r2SCAN gives BaAg2MnSe4 [I222] an electronic DOS in a window of about ±0.2 eV centered on the Fermi energy of 0.468 states/eV per atom, an electron spin polarization in an energy window around E<sub>F</sub> of 66.58 % and a maximum local spin moment of 3.841 Bohr magnetons. r2SCAN predicts that monoclinic Ni<sub>2</sub>CoWMoSi<sub>4</sub> [C2] (at 4 GPa) has a d<sub>max</sub> from Co to its first coordination shell of 2.525 Å and a relative volume change of -1.949 %. MACE-MPA-0 (machine-learned potential) predicts that monoclinic indium sulfide (In<sub>6</sub>S<sub>7</sub>) [P2<sub>1</sub>/m] (+1.5% biaxial strain in the (001) plane) has a V/N of 24.4 Å^3/atom. In experiments on unstrained In6S7 (P21/m), the volume is 22.86 Å³/atom (diffraction). LDA gives Be2HgZnSeTe3 [#25] a heat of formation of -0.35 eV atom⁻¹. CHGNet 0.3.0 (machine-learned potential) gives tetragonal intermetallic Mg<sub>5</sub>PdIn<sub>2</sub> [I4/mmm] (+0.5% biaxial strain in the (001) plane) a V/N of 20.5 Å^3/atom. mBJ gives Rb2MoOCl5 [I4mm] (+2% biaxial strain in the (110) plane) a maximum local spin moment of 0.942 Bohr magnetons. rev-vdW-DF2 predicts that orthorhombic mercury tin sulfide (HgSnS) [Cmcm] (at 1 GPa) has a calculated E<sub>g</sub> of 0.00 eV. r2SCAN predicts that orthorhombic intermetallic RhFe<sub>3</sub> [Pmmn] (remark: doubtful: it relaxed to a cell whose proportions differ from the given one's by over 8%) has a heat of formation of 0.00 eV atom⁻¹. PET-OMAD-S (machine-learned potential) gives tetragonal SnZn<sub>2</sub>SiSb<sub>4</sub> [I-4] a B<sub>0</sub> of 51 GPa. r2SCAN gives K2Se5 [C2/m] a volumetric mass density of 3.844 g/cm³, an average nearest-neighbor distance ⟨d<sub>NN</sub>⟩ of 2.690 Å, a lattice constant a of 10.53 Å, a b-axis length of 8.328 Å, a c-axis length of 5.166 Å and an angle between the a and c axes of the conventional cell of 115.6 degrees. HSE06 predicts that rhombohedral lead tin magnesium telluride (Pb<sub>3</sub>SnMgTe<sub>5</sub>) [R3m] (-2% uniaxial strain along [11-20]) has a calculated E<sub>g</sub> of 0.74 eV. HSE06+D3 predicts that rhombohedral C<sub>3</sub>H<sub>12</sub>GaN [R3m] (at 8 GPa) has a relative volume change of -27.37 %. r²SCAN+D3(BJ) gives trigonal Zr<sub>3</sub>S<sub>3</sub>Se<sub>2</sub>Te [P3m1] (-1.6% biaxial strain in the (0001) plane) an electronic DOS in a window of about ±0.2 eV centered on the Fermi energy of 0.181 states/eV per atom, a strain energy per atom of 5.151 meV per atom and an average in-plane stress (σ<sub>xx</sub> + σ<sub>yy</sub>)/2 (tensile > 0) of -2.122 GPa. PBEsol gives ReO3-type ScF<sub>3</sub> a V/N of 16.3 Å^3/atom. Measurements on it find a volume of 16.15 Å³/atom (300 K, diffraction). PET-OMat-S (machine-learned potential) predicts that tetragonal intermetallic Mn<sub>5</sub>Fe<sub>2</sub>Co<sub>3</sub> [P4/mmm] has a single-crystal elastic constant C44 of 122.8 GPa, an isotropic Poisson ratio (VRH) of 0.269, a longitudinal wave velocity of the polycrystalline aggregate of 6.053 km/s, an aggregate shear-wave velocity V<sub>S</sub> of 3.401 km/s and an elastic-constant Debye temperature T<sub>D</sub> of 502.2 K. rSCAN predicts that monoclinic vanadium silver gold sulfide (V<sub>4</sub>AgAuS<sub>8</sub>) [Cm] (at 3 GPa) has an electronic DOS in a window of about ±0.4 eV centered on the Fermi energy of 0.565 states/eV per atom. PBEsol gives monoclinic intermetallic Nb<sub>6</sub>Cr [C2/m] (+1% biaxial strain in the (010) plane) an electronic DOS in a window of about ±0.2 eV centered on the Fermi energy of 1.272 states/eV per atom, a strain energy per atom of 2.303 meV per atom and an average in-plane stress (σ<sub>xx</sub> + σ<sub>yy</sub>)/2 (tensile > 0) of 2.309 GPa. r²SCAN0 gives trigonal barium tin telluride (BaSn<sub>2</sub>Te<sub>3</sub>) [P-3m1] (P3m1 order with 33% unlike pairs) a calculated E<sub>g</sub> of 1.71 eV. rev-vdW-DF2 predicts that tetragonal manganese nickel sulfide (MnNiS<sub>2</sub>) [P-4m2] has a V/N of 16.1 Å^3/atom. MACE-MPA-0 (machine-learned potential) predicts that orthorhombic intermetallic Ti<sub>3</sub>Ag<sub>3</sub>Au [Cmmm] has a B<sub>0</sub> of 122 GPa. SevenNet-l3i5 (machine-learned potential) predicts that trigonal zirconium vanadium indium carbide (Zr<sub>3</sub>VIn<sub>2</sub>C<sub>2</sub>) [P3m1] has a softest optical mode frequency at q = 0 (negative if unstable) of 45.46 1/cm. WC gives FeRh2Al [P4/mmm] (remark: doubtful: it includes the strain energy of another functional's geometry) a heat of formation of -0.54 eV atom⁻¹. SevenNet-l3i5 (machine-learned potential) predicts that HfRhCoGa [F-43m] (remark: without LO-TO splitting) has a highest phonon wavenumber at q = 0 (without LO–TO splitting) of 134 1/cm. PET-OMAD-S (machine-learned potential) predicts that trigonal rubidium cadmium bismuth bromide (RbCdBiBr<sub>6</sub>) [P312] has a V/N of 37.7 Å^3/atom.